First-principles data

Within r2SCAN, zircon-type lutetium orthovanadate is found to have a modulus of rigidity (G) of 58.1 GPa, a Young's modulus (Y) of 154 GPa, a Poisson ratio of 0.33, a crystallographic density D_x of 6.29 g/cm³, a bulk modulus B of 149 GPa and a universal anisotropy of 1.8. Experiment gives it a density of 6.23 g/cm³ (zircon type) and a bulk modulus of 147 GPa (powder, high-pressure X-ray diffraction in methanol-ethanol).
Y5Mg4Ga (space group P4/mmm) was studied in r2SCAN, where its modulus of rigidity (G) equals 29.2 GPa, its Young's modulus (Y) equals 72.8 GPa, its Poisson ratio equals 0.25, its crystallographic density D_x equals 3.82 g/cm³, its bulk modulus B equals 48.1 GPa and its universal anisotropy equals 2.3.
Within r2SCAN, monoclinic La5Sn2O12 (space group C2/m) is found to have a modulus of rigidity (G) of 50.4 GPa, a Young's modulus (Y) of 134 GPa, a Poisson ratio of 0.33, a crystallographic density D_x of 6.19 g/cm³, a bulk modulus B of 132 GPa and a universal anisotropy of 0.11.
Within r2SCAN, orthorhombic Ba3Ga2N4 (space group Pnna) is found to have a modulus of rigidity (G) of 31.8 GPa, a Young's modulus (Y) of 84.1 GPa, a Poisson ratio of 0.32, a crystallographic density D_x of 6.16 g/cm³, a bulk modulus B of 79.0 GPa and a universal anisotropy of 0.69. When it is measured, the density is 6.148 g/cm³ (orthorhombic, calculated from X-ray cell).
MgPdTe (space group F-43m) was studied in r2SCAN, where its modulus of rigidity (G) equals 24.3 GPa, its Young's modulus (Y) equals 66.5 GPa, its Poisson ratio equals 0.37, its crystallographic density D_x equals 6.67 g/cm³, its bulk modulus B equals 83.2 GPa and its universal anisotropy equals 0.40.
Within r2SCAN, orthorhombic Fe2PdPt3 (space group Fddd) is found to have a modulus of rigidity (G) of 76.0 GPa, a Young's modulus (Y) of 204 GPa, a Poisson ratio of 0.34, a crystallographic density D_x of 15.4 g/cm³, a bulk modulus B of 219 GPa and a universal anisotropy of 0.63.
tetragonal CaMnPdGe2 (space group I-4m2) was studied in r2SCAN, where its modulus of rigidity (G) equals 47.3 GPa, its Young's modulus (Y) equals 120 GPa, its Poisson ratio equals 0.27, its crystallographic density D_x equals 6.20 g/cm³, its bulk modulus B equals 85.6 GPa and its universal anisotropy equals 0.06.
Within r2SCAN+rVV10, rhombohedral In7Te10 (space group R32) is found to have a modulus of rigidity (G) of 12.1 GPa, a Young's modulus (Y) of 30.3 GPa, a Poisson ratio of 0.25, a crystallographic density D_x of 5.59 g/cm³, a bulk modulus B of 19.8 GPa and a universal anisotropy of 0.18.